First-principles data

* Y2Ni2Sn(010) surface in Immm, d_slab = 5.6 Å: r²SCAN calculated E_g 0.00 eV
* RbGeF2Cl(010) surface in P21/m, d_slab = 12.0 Å: HISS calculated E_g 5.14 eV
* alpha-diniobium carbide(010) surface in Pnma, d_slab = 9.2 Å: r²SCAN calculated E_g 0.00 eV [experiment: bulk NbC0.5 (alloy, orthorhombic): band gap 0 eV (a metal, no gap)]
* RhPt8Al2 in C2/m: HSE06 calculated E_g 0.00 eV
* Cs2LiCrBr6(10-10) surface in P-3m1, d_slab = 6.4 Å: HSE06 calculated E_g 2.94 eV
* Ge2Te3 in R-3m, (11-20) surface, 8.1 Å film: WC calculated E_g 0.00 eV
* BaHOBr in Pnma: r²SCAN calculated E_g 5.06 eV
* RuPdGa2 in Fm-3m, (110) surface, 6.4 Å film: HSE06 calculated E_g 0.00 eV
* Y3MnAl3SiGe in P-6: PBEsol+DMFT calculated E_g 0.00 eV
* Pd3PtGe2 in C2/c, (001) surface, 3.8 Å film: HSE06 calculated E_g 0.00 eV
* 3C-silver(311) surface, d_slab = 12.2 Å: HISS calculated E_g 0.00 eV [experiment: bulk Ag (Fm-3m): band gap 0 eV (a metal, no gap)]
* InAu5Sb2(100) surface in P21/m, d_slab = 9.7 Å: HSE12s calculated E_g 0.00 eV
* IrPtPd2Ge4 in Pm: mBEEF calculated E_g 0.00 eV
* CsClF in I4/mmm, (110) surface, 9.0 Å film: HSE06 calculated E_g 4.94 eV
* MgPt2Ga in P63/mmc, (10-10) surface, 11.0 Å film: PBEsol calculated E_g 0.00 eV
* Mg2PdSn2(001) surface in I41/amd, d_slab = 14.7 Å: PBEsol calculated E_g 0.00 eV
* ordered In0.5Al0.5Sb0.5As0.5(11-20) surface in P3m1, d_slab = 4.3 Å: GW (G0W0@r2SCAN) calculated E_g 3.02 eV
* YURh4B4C2 in Cmmm: HSE06 calculated E_g 0.00 eV
* RbCaVI2Cl4 in C2: PBEsol calculated E_g 0.00 eV
* SrMnF6(11-20) surface in R-3m, d_slab = 7.1 Å: HSE06 calculated E_g 5.47 eV
* BeCu3S4 in P-43m: PBEsol calculated E_g 0.00 eV
* VGeSb(100) surface in P4/nmm, d_slab = 5.4 Å: HSE06 calculated E_g 0.00 eV
* β-antimony tetroxide(001) surface, d_slab = 3.9 Å: r²SCAN calculated E_g 0.00 eV [experiment: bulk SbO2 (phase not stated): optical gap 2.95 eV (UV spectroscopy)]
* NiAu2In, (100)-oriented slab, ~8 Å thick ({110} of the parent tetragonal lattice): HSEsol calculated E_g 0.00 eV